First-principles data

According to GFN1-xTB (tight binding), rutile TiO2 (P42/mnm) (+2% uniaxial strain along [001]) (remark: without LO-TO splitting) has a highest zone-center phonon frequency of 671 cm-1. In experiments on unstrained TiO2 (rutile, P42/mnm), the highest zone-centre phonon is 826 cm⁻¹ (Raman).
According to PBE, KAgSnF₆ (F4̄3m) (remark: doubtful) has a hole mass (harmonic mean over directions) of 2.381 m_e.
At the PET-MAD-S 1.6 (machine-learned potential) level, SnPbSi6 (R3m) (-1% biaxial strain in the (0001) plane) shows an energy relative to the unstrained cell of 2.389 meV/atom and a mean in-plane stress, positive in tension of -1.585 GPa.
According to SevenNet-0 (machine-learned potential), PbSnOF₂ (Pmmn) has a formation energy of -1.88 eV/atom.
At the PBE level, a freestanding sheet of TiPO₃ shows a density of states at the Fermi level of 0.321 states/eV per atom, a spin polarisation near the Fermi level of -67.75 % and a largest spin moment on one atom of 0.599 μB.
At the PBEsol level, chalcopyrite CuGaS2 (I-42d) shows a shear modulus (Hill average) of 36.56 GPa, a Young's modulus (Hill average) of 96.46 GPa, an elastic constant C11 of 118.4 GPa, an elastic constant C12 of 73.31 GPa, an elastic constant C13 of 74.13 GPa and an elastic constant C33 of 119.7 GPa.
According to PET-OMat-S (machine-learned potential), Pd₃Ni₃GeSi₂ (P6̄) (+2.4% biaxial (0001) strain at constant perpendicular cell length) has an energy relative to the unstrained cell of 16.47 meV/atom and a mean in-plane stress, positive in tension of 7.965 GPa.
According to r2SCAN, breithauptite (NiSb) (P63/mmc) (+2% biaxial strain in the (0001) plane) (remark: without LO-TO splitting) has a highest zone-center phonon frequency of 267 cm-1.
According to PBE, Cu₂Ni (I4/mmm) has a formation energy of 0.02 eV/atom.
At the PBE+D3(BJ) level, ordered WS₁.₅Se₀.₅ (Pmm2) (uniaxial strain ε = +2% along [001]) shows a lattice constant a of 3.173 Å, a lattice constant b of 12.30 Å, a lattice constant c of 5.622 Å, a density of 8.214 g/cm³, a mean distance to the nearest neighbour of 2.430 Å and a shortest distance from Se to its first shell of neighbours of 2.523 Å.
At the SevenNet-l3i5 (machine-learned potential) level, B2 CoFe (Pm3̄m) (under biaxial strain of +2% in the (001) plane) shows a volume of 11.5 Å³/atom. As measured, unstrained CoFe (Pm-3m) has a volume of 11.66 Å³/atom (diffraction).
At the PBE level, YO (F-43m) (+1% biaxial strain in the (110) plane) shows a density of states within about 0.2 eV of the Fermi level of 0.775 states/eV per atom, a mean Fermi velocity of 3.871 10⁵ m/s, an energy relative to the unstrained cell of 2.213 meV/atom and a mean in-plane stress, positive in tension of 1.781 GPa.
According to SevenNet-0 (machine-learned potential), TaWMoN3 (R3) has a bulk modulus of 317 GPa.
According to SevenNet-l3i5 (machine-learned potential), trigonal Te has a lowest optical phonon at the zone centre (negative if imaginary) of 56.92 cm⁻¹.
At the PBEsol level, ordered Si₀.₅Ge₀.₅ (I4̄m2) (-2.4% biaxial (001) strain at constant perpendicular cell length) (remark: without LO-TO splitting) shows a highest zone-center phonon frequency of 498 cm-1. Experimentally, Si0.5Ge0.5 (diamond-type random alloy, Fd-3m) has a highest zone-centre phonon of 490 cm⁻¹ (film, 300 K, Raman scattering).
At the PBEsol level, ordered Hf₀.₂₅Ti₀.₇₅Si (Pm) (uniaxial strain ε = +1.2% along [001]) shows a lattice constant a of 5.025 Å, a lattice constant b of 3.637 Å, a lattice constant c of 6.646 Å, a density of 5.941 g/cm³, a mean distance to the nearest neighbour of 2.492 Å and a shortest distance from Si to its first shell of neighbours of 2.393 Å.
At the LDA level, CoAuCu₂Sn₄ (P2/m) (under biaxial strain of -3% in the (001) plane) shows a density of states within about 0.2 eV of the Fermi level of 0.512 states/eV per atom.
According to mBJ, CsGaS₂-mC16 (uniaxially strained by +1% along [010], zero transverse strain) has a calculated smallest direct gap of 4.473 eV.
At the SevenNet-l3i5 (machine-learned potential) level, Sc₂ZnSi (P4/mmm) shows a lowest optical phonon at the zone centre (negative if imaginary) of 103.2 cm⁻¹.
According to MACE-MPA-0 (machine-learned potential), ordered Cd₀.₇₅Hg₀.₂₅Te (Cm) has a volume of 36.9 Å³/atom.
According to PBE, SnGeSi2O8 (C2) (+2.4% biaxial strain in the (100) plane) has a lattice constant a of 7.215 Å, a lattice constant b of 7.441 Å, a lattice constant c of 7.534 Å, a density of 3.083 g/cm³, a mean distance to the nearest neighbour of 1.675 Å and a shortest distance from Si to its first shell of neighbours of 1.636 Å.
At the PBEsol level, NiY₂O₄ (I4/mmm) (remark: doubtful) shows a formation energy of -2.67 eV/atom.
According to r²SCAN+D3(BJ), ordered Na₂S₀.₅Se₀.₅ (P4/mmm) has a volume of 23.9 Å³/atom.
According to PBE, Co₂NiSi₆ (Cmcm) has a density of 4.926 g/cm³, a mean distance to the nearest neighbour of 2.316 Å, a lattice constant a of 5.372 Å, a lattice constant b of 16.13 Å and a lattice constant c of 5.371 Å.
According to r2SCAN, Cs₂PbClF₆ (Fm3̄m) has a calculated band gap of 0.00 eV.
At the GW (G₀W₀@PBE) level, Ca2Zn2S3Se (P3m1) shows a calculated smallest direct gap of 2.637 eV.
At the PBE level, CdHg₅S₆ (Pm) (under biaxial strain of -1.5% in the (001) plane) shows an energy relative to the unstrained cell of 3.318 meV/atom and a mean in-plane stress, positive in tension of -1.329 GPa.
According to r2SCAN, InB₅P₆ (Amm2) has a density of states within about 0.4 eV of the Fermi level of 0.090 states/eV per atom.
At the PBE level, hexagonal close-packed Pd (remark: without LO-TO splitting) shows a highest zone-center phonon frequency of 205 cm-1.
At the MACE-MPA-0 (machine-learned potential) level, ordered In₁.₅Al₀.₅O₃ (R3) (-3.6% biaxial (0001) strain at constant perpendicular cell length) shows an energy relative to the unstrained cell of 46.44 meV/atom and a mean in-plane stress, positive in tension of -18.99 GPa.
According to SevenNet-l3i5 (machine-learned potential), HfNbTi2O8 (Cm) (+1.5% biaxial strain in the (001) plane) has a volume of 13.7 Å³/atom.
At the PBEsol level, GeZrO4 (P21/m) (+2% uniaxial strain along [010]) (remark: doubtful) shows a hole mass (harmonic mean over directions) of 2.857 m_e.